RbH3C4O4Cl4 (P-1): theory against experiment

### Volume
| source | value | notes |
|---|---|---|
| experiment | 16.44 Å³/atom | 295 K, diffraction |
| r2SCAN+rVV10 | 15.19 Å³/atom | calculated |
| HSE06+D3 | 15.8 Å³/atom | calculated |